hexagonal ordered In0.5Ga0.5S (P63mc), zinc substitutional on indium, 1 in 8 / PBE+D3(BJ) / substitution energy E_sub: 0.67 eV
orthorhombic La2Se3Y (Immm) / PET-OMAD-S (machine-learned potential) / incompressibility: 68 GPa
trigonal AgCu2Ni (10-10) surface (P-3m1), 4.6 Å film / PBE / surface energy: 1.12 J/m²
zinc-blende GaAs (F-43m) / r²SCAN / lattice parameter a: 5.669 Å; vs measured: a = 5.65 Å (zincblende, 298 K)
Ag4TiS4 (I-42m), (100) surface, 8.8 Å film / PBEsol / surface energy: 0.61 J/m²
CaMgCo4O8 (Amm2) / LDA / formation energy per atom: -1.80 eV per atom
rhombohedral O3Sc2 (0001) surface (R-3c), 4.7 Å film / PBE / calculated minimum vertical band gap: 2.981 eV; vs measured: bulk O3Sc2 (cubic, Ia-3): band gap = 6.0 eV
Hf3Zr2S10 (C2/m) / PET-MAD-S 1.6+D3(BJ) (machine-learned potential) / atomic volume: 22.5 Å3/atom
trigonal ordered InSe0.75S0.25 (P3m1) / PBE+D3 / calculated maximum bandgap in the neighbourhood of the Fermi energy: 0.403 eV / calculated highest occupied to lowest unoccupied eigenvalue gap: 0.403 eV
cubic F2Sr (110) surface, 10.2 Å film / PBEsol / electron affinity (EA): 0.87 eV
hexagonal close-packed Rh / PBEsol / atomic volume: 13.7 Å3/atom; vs measured: Rh (Fm-3m): volume = 13.75 Å³/atom (diffraction)
tetragonal ordered BaHf0.5Zr0.5O3 (P4/mmm), nitrogen substitutional on oxygen (next to 2 Hf), 1 in 18 / PBEsol (remark: doubtful) / largest on-site spin moment: 0.480 Bohr magnetons
monoclinic FeRu (C2/m) / SevenNet-l3i5 (machine-learned potential) / formation energy per atom: 0.04 eV per atom
monoclinic Al6As4PSb (Cm) / r²SCAN / atomic volume: 23.5 Å3/atom
NiAs-type CrSb (11-20) surface, 4.0 Å film / PBEsol / DOS near E_F (about ±0.4 eV): 0.508 states/eV per atom / spin polarization near the Fermi level: 59.04 % / largest on-site spin moment: 3.292 Bohr magnetons
rocksalt CV (001) surface, 6.2 Å film / revPBE / DOS near E_F (about ±0.2 eV): 0.576 states/eV per atom
monoclinic C3GePbSi2Sn (Cm) / LDA / DOS near E_F (about ±0.4 eV): 0.106 states/eV per atom
t-LaO4V (110) surface, 5.3 Å film / HSE06 / IP: 8.16 eV
NaNO3 (C2/c), Si substituting for N, 1 in 6 / r²SCAN / M_tot per cell: 1 Bohr magnetons / largest on-site spin moment: 0.248 Bohr magnetons
hexagonal C2WZr (11-20) surface (P-6m2), 6.2 Å film / PBEsol / surface energy: 3.51 J/m²
NbPt2 (Immm), (001) surface, 12.7 Å film / RPBE / DOS near E_F (about ±0.2 eV): 0.882 states/eV per atom
CdZn5S4Te2 (Cm) / PBE+D3(BJ) (remark: doubtful) / hole effective mass (harmonic mean over directions): 0.549 m_e
zincblende CdO (110) surface, 10.8 Å film / r²SCAN / electron affinity (EA): 5.25 eV
HfZrO4 (Pc), neutral Hf interstitial, 24-atom cell / PBE / maximum displacement of a host atom from its unrelaxed position: 0.282 Å